Calculated properties

anti-CdCl2-type Cs2O (space group R-3m), -1.5% biaxial strain in the (0001) plane; PET-MAD-S 1.6 (machine-learned potential) (remark: doubtful: it relaxed to a cell whose proportions differ from the given one's by over 8%); lowest zone-center optical phonon frequency (negative if imaginary): 52.23 cm-1
hexagonal LiI, +2.4% biaxial strain in the (0001) plane; PET-OMat-S (machine-learned potential); E(ε) − E(0): 2.898 meV atom⁻¹; mean in-plane stress σ∥ (positive = tensile): 0.546 GPa
cubic perovskite PbTiO₃; PET-OMat-S (machine-learned potential); atomic volume: 12.5 Å3/atom; vs measured: PbTiO3 (P4mm): volume = 12.63 Å³/atom (diffraction)
platinum nickel ruthenium silicide PtNiRuSi₆ (space group Imm2); r2SCAN (remark: doubtful: it includes the strain energy of another functional's geometry); formation energy per atom: -0.40 eV per atom
ScYN2 (space group P4/mmm); r2SCAN; directionally averaged hole effective mass (harmonic mean): 0.364 m_0; arithmetic mean of the Voigt and Reuss shear moduli: 142.4 GPa; isotropic Young's modulus in the Voigt–Reuss–Hill (VRH) scheme: 340.2 GPa; elastic constant C11: 376.4 GPa; elastic constant C12: 83.71 GPa
ordered Sc₀.₅In₀.₅N (space group R3̄m), +0.75% biaxial strain in the (0001) plane; PBEsol; (0001) out-of-plane strain: -0.428 %
titanium niobium carbide Ti₇NbC₄ (space group R3m), +1.2% biaxial strain in the (10-10) plane; GFN1-xTB (tight binding); atomic volume: 12.1 Å3/atom
sodium antimonide NaSb (space group P2₁/c), -3% uniaxial strain along [100]; PET-OMat-S (machine-learned potential); E(ε) − E(0): 0.387 meV atom⁻¹; uniaxial normal stress (compression negative): -0.323 GPa
Sr4ScNbSe8 (space group C2/m), at 4 GPa; PBE; a-axis length: 16.08 Å; cell length b: 5.004 Å; unit-cell parameter c: 9.934 Å; density ρ: 4.905 g/cm3; average nearest-neighbor distance ⟨dNN⟩: 2.670 Å; shortest Nb–neighbor distance in the first coordination shell: 2.502 Å
dhcp Fe (space group P6₃/mmc); PW91 (remark: doubtful); near-Fermi-level density of states (DOS, window half-width ≈ 0.2 eV): 1.664 states/eV per atom; average band velocity magnitude at EF: 2.783 10⁵ m/s
NiFe intermetallic (space group Pmm2); LDA; magnetic moment per atom: 1.51 μB/atom; vs measured: NiFe (alloy, Fm-3m): saturation moment per atom = 1.64 μB (magnetic induction)
MnSiCO (space group Cm), +1.5% biaxial strain in the (001) plane; revTPSS; magnetic moment per atom: 0.00 μB/atom
In₂Ga₂SSe₃ (space group P3m1), -3% uniaxial strain along [11-20]; PBE+D3(BJ) (remark: without LO-TO splitting); maximum zone-center phonon frequency (no LO-TO splitting): 300 cm-1
calcium cadmium arsenide CaCd₂As₂ (space group P3̄m1), on the lattice of CaCd2Sb2; PET-OMAD-S (machine-learned potential); lowest zone-center optical phonon frequency (negative if imaginary): 51.55 cm-1
GeSi₂ (space group I4̄m2), +1% uniaxial strain along [001]; Tersoff (force field); lowest zone-center optical phonon frequency (negative if imaginary): 150.4 cm-1
manganese cobalt arsenide MnCoAs₄ (space group P2/m), +2% biaxial strain in the (001) plane; PBEsol; longest center-to-vertex distance in the As coordination polyhedron: 2.547 Å; (001) out-of-plane strain: -0.727 %
barium strontium titanium oxide BaSrTi₂O₆ (space group P4mm), +0.8% uniaxial strain along [110]; PET-MAD-S 1.6+D3(BJ) (machine-learned potential); atomic volume: 12.3 Å3/atom
ordered Hf₀.₂₅Zr₀.₇₅Si₂ (space group Amm2); PBEsol; atomic volume: 16.2 Å3/atom
Fe₂PtNi intermetallic (space group I4/mmm); PBEsol; density ρ: 12.51 g/cm3; average nearest-neighbor distance ⟨dNN⟩: 2.570 Å; a-axis length: 3.635 Å; unit-cell parameter c: 7.345 Å; mean bond length between the Pt site and its 12 nearest neighbours: 2.579 Å
Fe₅Co₂Pd₂Ni intermetallic (space group Amm2); PBEsol; near-Fermi-level density of states (DOS, window half-width ≈ 0.2 eV): 0.844 states/eV per atom; DOS spin polarization near EF: -63.30 %; highest spin magnetic moment among all atomic sites: 2.781 Bohr magnetons
potassium silver sulfide K₅AgS₃ (space group P6̄2m), +1.5% biaxial strain in the (0001) plane; PBEsol; atomic volume: 33.0 Å3/atom
ordered In₀.₅Ga₀.₅N (space group Cm), +1.5% uniaxial strain along [010], other dimensions held; PBE; me*: 0.05 m_0
GaBNAs (space group P6̄m2), +2% uniaxial strain along [11-20]; LDA; E(ε) − E(0): 6.316 meV atom⁻¹; uniaxial normal stress (compression negative): 6.901 GPa
sodium tantalum niobium oxide Na₂TaNbO₆ (space group Fm3̄m); MACE-MPA-0 (machine-learned potential); bulk modulus: 183 GPa